Simulation summary

Q: What does MS-PBEl give for W3Ag (space group Immm, No. 71)?
A: The theoretical band gap Eg is 0.00 eV.

Task: estimate the r2SCAN result for SnS2 (space group I-42d).
Answer: theoretical band gap Eg 2.37 eV
Experimentally, SnS2 (hexagonal, P-3m1) has a band gap of 2.22 eV (300 K).

Task: estimate the HSE06 result for AgSnBi (space group F-43m).
Answer: theoretical band gap Eg 0.00 eV

Task: estimate the r2SCAN+D3(BJ)+SOC result for AuAlSiSe4 (space group I-4, No. 82).
Answer: theoretical band gap Eg 1.76 eV

Q: What does HSE06 give for NiPdZn2As2 (space group P-4m2, No. 115)?
A: The theoretical band gap Eg is 0.00 eV.

Q: What does PBE0+SOC give for stannite-type Cu2HgSiTe4 (+0.8% uniaxial strain along [100])?
A: The theoretical band gap Eg is 1.24 eV.

Q: What does HISS give for Ca3NbO4 (space group P2/c, No. 13) (remark: doubtful: a missing or small moment may come from starting with too little spin, or none)?
A: The theoretical band gap Eg is 0.00 eV.

Task: estimate the LDA result for SnGe2Si5 (space group Pmm2, No. 25) (-1.2% biaxial strain in the (100) plane).
Answer: theoretical band gap Eg 0.00 eV

Q: What does HSE06 give for BaCdAsH (space group P4/nmm, No. 129) (on the lattice of BaMgAsH)?
A: The theoretical band gap Eg is 1.55 eV.

Q: What does HSE06 give for Ag4Cu4BiSb3 (space group P-43m)?
A: The theoretical band gap Eg is 0.00 eV.

Q: What does optB86b-vdW give for Ga2TeSe (space group R-3m, No. 166)?
A: The theoretical band gap Eg is 0.00 eV.
Measurements on GaTe0.5Se0.5 (alloy, monoclinic, C2/m) find a band gap of 1.8 eV (nanostructure, photoluminescence).

Q: What does HSE06 give for Nb2W3Al (space group R-3m)?
A: The theoretical band gap Eg is 0.00 eV.